[r2SCAN meta-GGA] CaLaCu2Si2Ge2 (Amm2), 1 + 1 superlattice: density of states within about 0.4 eV of the Fermi level = 0.303 states/eV per atom
[HSE06 hybrid DFT] rhombohedral zirconium diselenide (R-3m): theoretical band gap = 0.98 eV [experimental value: ZrSe2 (P-3m1): band gap = 1.12 eV (single crystal, optical absorption)]
[GGA-PBEsol] tetragonal NiSiGe (P4/mmm), 2 + 2 superlattice: volume = 14.1 Å³ per atom
[GGA-PBEsol] tetragonal NiZnGa (P4_2/mmc): volume = 14.6 Å³ per atom
[PET-OMat-S (machine-learned potential)] tetragonal LaPdGaN (P4/nmm): elastic constant C44 = 54.57 GPa, highest zone-centre vibration of the computed cell = 537.8 cm⁻¹, Poisson's ratio (Hill average) = 0.313, longitudinal speed of sound in a polycrystal = 4.668 km/s, transverse speed of sound in a polycrystal = 2.438 km/s, elastic Debye temperature = 310.2 K
[SevenNet-l3i5 (machine-learned potential)] cubic YLa3O (Pm-3m): volume = 28.2 Å³ per atom
[r2SCAN meta-GGA] Ti4WRu3 (P4/mmm): energy of formation = -0.62 eV per atom
[GGA-PBEsol] orthorhombic LuIrAl2 (Cmcm): energy of formation = -0.83 eV per atom
[r2SCAN meta-GGA] monoclinic PdCuSe4 (P2/m): theoretical band gap = 0.00 eV
[MACE-MPA-0 (machine-learned potential)] orthorhombic CoAg2NiAl4 (Pmmm): bulk modulus = 124 GPa
[vdW-DF3-opt1] hexagonal Ti3Hf (P6_3/mmc) (remark: doubtful: it includes the strain energy of another functional's geometry): energy of formation = 0.02 eV per atom
[r2SCAN meta-GGA] cubic AlYAg2 (Fm-3m): theoretical band gap = 0.00 eV
[HSE06 hybrid DFT] Cs2Cd2SbBi (P4mm): theoretical band gap = 0.00 eV
[GGA-PBEsol] orthorhombic Ba2Ga6SiGe (Aem2), 2 + 2 superlattice: energy of formation = -0.42 eV per atom
[MACE-MPA-0 (machine-learned potential)] Fe2Co4ZnSi (P4/mmm), 1 + 1 superlattice: energy of formation = -0.22 eV per atom
[LAK] titanium mononitride: volume = 9.8 Å³ per atom [experimental value: volume = 9.51 Å³/atom (diffraction)]
[HSEsol] cubic Hf3Sn (Pm-3n): volume = 21.2 Å³ per atom
[PET-OMat-S (machine-learned potential)] CaPdAlSi (R3m): energy of formation = -0.58 eV per atom
[TASK] SnZnS2, sheet, two layers, parallel, S over a hollow (remark: doubtful): work function = 2.54 eV
[MS-PBEl] monoclinic SiGeSe2S2 (P2_1), 2 + 2 superlattice: mean electron mass = 1.12 electron masses
[r2SCAN meta-GGA] wolframite-type gallium niobate: volume = 10.6 Å³ per atom [experimental value: GaNbO4 (C2): volume = 12.59 Å³/atom (diffraction)]
[PET-MAD-S 1.6 (machine-learned potential)] orthorhombic HfNbPt2Si2 (Pmn2_1): volume = 15.6 Å³ per atom
[HSE06+D3] ZrSeHI, sheet, two layers, parallel, Se over Zr: lattice constant a = 3.668 Å, height between the outermost atoms = 11.05 Å, spacing of the two layers' centres = 7.252 Å
[DFT-LDA] TiSi2-type titanium digermanide: density of states within about 0.4 eV of the Fermi level = 0.391 states/eV per atom